With HSE06, we obtain for VAu4 intermetallic (C2/m) (+2% (100) biaxial strain) a cell volume per atom of 17.5 Å³/atom.
Calculations on In3Ga4Sb3As4 (R3m) with PBEsol yield a cell volume per atom of 27.6 Å³/atom.
With r2SCAN, we obtain for ordered In0.6Al0.4P (C2/m) (-1.2% (001) biaxial strain) a cell volume per atom of 18.6 Å³/atom.
With PBEsol, we obtain for Ba2In5Al3 (P-4m2) (+1.5% biaxial strain in the (001) plane) a cell volume per atom of 27.1 Å³/atom.
With SevenNet-0 (machine-learned potential), we obtain for Co3PtCu intermetallic (R3m) (at p = 7.5 GPa) a cell volume per atom of 11.9 Å³/atom.
With MS0, we obtain for CaCo2Pb2 intermetallic (I4/mmm) a cell volume per atom of 21.0 Å³/atom.
With vdW-DF-C09, we obtain for TaP2 (P6/mmm) a cell volume per atom of 14.7 Å³/atom.
In the lab, Fe2O3 (R-3c) shows a volume of 10.09 Å³/atom (diffraction). With r2SCAN, we obtain for post-perovskite Fe2O3 (Cmcm) a cell volume per atom of 9.6 Å³/atom.
With SOGGA, we obtain for rubidium potassium sodium antimonide (RbKNaSb) (P6_3mc) a cell volume per atom of 38.3 Å³/atom.
With r2SCAN, we obtain for FeCuC5N6O (I4mm) a cell volume per atom of 19.5 Å³/atom.
Measurements on unstrained LiCrO2 (R-3m) find a volume of 8.76 Å³/atom (diffraction). With PBEsol, we obtain for layered LiCrO2 (R-3m) (ε_[0001] = -1.6%, uniaxial) (remark: not the ground state) a cell volume per atom of 8.6 Å³/atom.
With PBEsol, we obtain for PtFe4Ni3 (C2) (+3% uniaxial strain along [100]) a cell volume per atom of 11.6 Å³/atom.
With SevenNet-0 (machine-learned potential), we obtain for Mg4Pb3S6Se (R3m) a cell volume per atom of 28.2 Å³/atom.
Calculations on C13H10N4Se5 (C2) with r²SCAN+D3(BJ)-ATM yield a cell volume per atom of 12.6 Å³/atom.
With PET-OMAD-S (machine-learned potential), we obtain for Pb4SnSTe4 (I4/mmm) a cell volume per atom of 31.7 Å³/atom.
With PET-MAD-S 1.6 (machine-learned potential), we obtain for CoNi2CuSn4 intermetallic (P3m1) a cell volume per atom of 17.3 Å³/atom.
Calculations on tungsten silicide (WSi) (P2_13) with PBEsol yield a cell volume per atom of 14.3 Å³/atom.
Measurements on TiPdGe (P-62m) find a volume of 15.52 Å³/atom (293 K, diffraction). With revTPSS, we obtain for half-Heusler TiPdGe a cell volume per atom of 17.1 Å³/atom.
With PET-OMAD-S (machine-learned potential), we obtain for SrPdIn3Ga intermetallic (Cm) (ε_[010] = -1.5%, uniaxial) a cell volume per atom of 22.7 Å³/atom.
With rVV10, we obtain for CTe2 (P-3m1) a cell volume per atom of 22.2 Å³/atom.
When C18Br6 (Fdd2) at ambient pressure is measured, the volume is 19.28 Å³/atom (150 K, diffraction). Calculations on C18Br6 (Fdd2) (at p = 1.5 GPa) with LDA yield a cell volume per atom of 16.6 Å³/atom.
With EAM (force field), we obtain for Fe2Co3Pd4 intermetallic (C2/m) a cell volume per atom of 13.0 Å³/atom.
In experiments on unstrained YSi2 (P6/mmm), the volume is 17.53 Å³/atom (diffraction). With r²SCAN-L, we obtain for tetragonal YSi2 (+2.4% (001) biaxial strain) a cell volume per atom of 19.2 Å³/atom.
With r2SCAN, we obtain for ZrPtAl intermetallic (P-62m) (ε_[1-100] = -3%, uniaxial) a cell volume per atom of 17.6 Å³/atom.